1. Li1 Nb1 Ni2 Sb2 in I-42d: r2SCAN density ρ 7.36 g cm⁻³, formation energy ΔEcp relative to the most competing phases -89 meV per atom, cohesive energy 4.26 eV per atom
2. Ba2 Fe2 O5 in Pmma, transition: Néel: r²SCAN linear response, Monte Carlo T_N (linear response) 657 K
3. Fe1 O2 Rb1 in I-42d: r2SCAN density ρ 4.29 g cm⁻³, formation energy ΔEcp relative to the most competing phases 5 meV per atom, cohesive energy 4.56 eV per atom
4. Al1 Cu1 Ge2 P4 in I-4: r²SCAN+rVV10 net magnetic moment μ 0.00 μB per atom
5. Co3 Li2 in P4/nmm: PBEsol formation enthalpy 0.11 eV per atom
6. Li1 Mn1 Pd1 Sn1 in F-43m: PBE density ρ 7.39 g cm⁻³, formation energy ΔEcp relative to the most competing phases 79 meV per atom, cohesive energy 3.44 eV per atom, density of states at the Fermi energy 0.21 per eV per atom
7. Mg1 N2 Sn1 in Pmc2_1: r²SCANh atomic volume 13.8 Å3/atom
8. Al2 Be2 Se5 in P2_1: HSE06 calculated band-gap energy 3.64 eV
9. CsMn2F6 in Imma: r²SCAN+U degree of spin polarisation of a current flowing in the best direction 0.0 %, maximum altermagnetic spin splitting 0.00 eV, mean altermagnetic band splitting 0.000 eV, altermagnetic (AM) stabilisation energy ΔE = min(E_non-AM) − min(EAM) -32.5 meV per magnetic atom
10. thortveitite-type Mg2P2O7, temperature: 300: self-consistent phonons (a learned potential corrected by PBEsol, on DFT's structure as the potential relaxed it when warm) minimum static SCPH frequency in the superlattice at 300 K with a PBEsol-corrected potential 25 cm-1, static frequency of the softest cell-doubling phonon at 300 K (SCPH, PBEsol-corrected potential) 30 cm-1, static SCPH frequency of the lowest Γ-point optical mode at 300 K with a PBEsol-corrected potential 75 cm-1, static frequency of the lowest zone-center optical phonon, if polar, at 300 K (SCPH, PBEsol-corrected potential) 75 cm-1, anharmonicity score σ^A with nuclear quantum effects at T = 300 K from SCPH using an ML potential corrected to PBEsol 0.22, atomic volume at 300 K from SCPH with a PBEsol-corrected machine-learning potential 10.85 Å3/atom; vs lab value: volume = 10.69 Å³/atom (diffraction)
11. 9R-BaGeO3 in R-3m: r2SCAN density ρ 6.53 g cm⁻³; vs lab value: BaGeO3 (hexagonal): density = 4.73 g/cm³
12. Ba2 Mg2 Pt1 Zn5 in P4mm: r2SCAN density ρ 5.96 g cm⁻³, cohesive energy 2.36 eV per atom, density of states at the Fermi energy 0.58 per eV per atom
13. La2MnRuGe2 in P4/nmm: r2SCAN formation enthalpy -0.70 eV per atom
14. Fe1 O2 in I-42d: r2SCAN largest atomic magnetic moment 2.62 μB, saturation magnetic polarisation Js 0.00 T, abs((N_↑ − N_↓)/(N_↑ + N_↓)) at EF 0.0 %, magnetic energy difference ΔE = E_other − EFM (lowest-energy other order) -259 meV per magnetic atom
15. ordered EuBeAs0.5P0.5 in P-6m2: r2SCAN net magnetic moment μ 2.49 μB per atom
16. Ge1 Mn1 Si1 Sr1 in I-4m2: r2SCAN net magnetic moment μ 0.00 μB per atom